First-principles data

Formula & Symmetry & System & Method & Remark & Result & lab value \\
\hline
YScCu2Te4 & P2/m & - & AM05 & - & volume per atom 26.2 Å^3/atom & - \\
GaPt$_{4}$SnY$_{4}$ & P4/mnc, #128 & - & PET-OMAD-S (machine-learned potential) & - & speed of sound (shear waves, polycrystal) 1.726 km s⁻¹; Debye temperature from elastic wave velocities 210.1 K & - \\
Al$_{4}$NbPt$_{2}$W$_{2}$ & C222, #21 & pressurized to 8 GPa & optB86b-vdW & doubtful: the average over energy may be far from the value at the Fermi level itself, and can even change the other way & density of states within about 0.2 eV of the Fermi energy 0.676 states/eV per atom & - \\
Fe$_{3}$Ta$_{4}$ & P6/mmm, #191 & - & MACE-MPA-0 (machine-learned potential) & - & volume per atom 15.0 Å^3/atom & - \\
Al$_{3}$In$_{3}$S$_{2}$Te$_{4}$ & Cm, #8 & - & r2SCAN+D3(BJ) & - & avg. NN distance at the Al site (4 neighbors) 2.553 Å & - \\
Ta3PdIr2 & P4/mmm & - & r2SCAN & - & density of states within about 0.2 eV of the Fermi energy 0.707 states/eV per atom & - \\
AsGa$_{3}$N$_{2}$ & R3, #146 & - & r2SCAN & - & volume per atom 14.8 Å^3/atom & - \\
CdHgSeTe & Pmm2, #25 & (010)-plane biaxial strain: +3% & vdW-DF2 & - & energy relative to the unstrained structure 10.99 meV/atom; average in-plane stress (tensile positive) 1.550 GPa & - \\
Ir$_{7}$Ni$_{3}$ & C2/m, #12 & (001)-plane biaxial strain: +2.25% & r2SCAN & - & magnetic moment per atom 0.47 μB per atom & - \\
palladium(II) sulfide & P6$_{3}$/mmc, #194 & (0001)-plane biaxial strain: -2% & LDA & - & volume per atom 15.2 Å^3/atom & unstrained PdS (P42/m): volume 17.08 Å³/atom (diffraction) \\
CuIn$_{3}$NiPdY$_{3}$ & P-6, #174 & - & SevenNet-0 (machine-learned potential) & - & bulk modulus K 81 GPa & - \\
Al$_{6}$AsP$_{3}$Sb$_{2}$ & P3m1, #156 & in the unit cell of Ga$_{6}$P$_{3}$AsSb$_{2}$ & HSE06 & - & calculated lowest direct bandgap 1.308 eV & - \\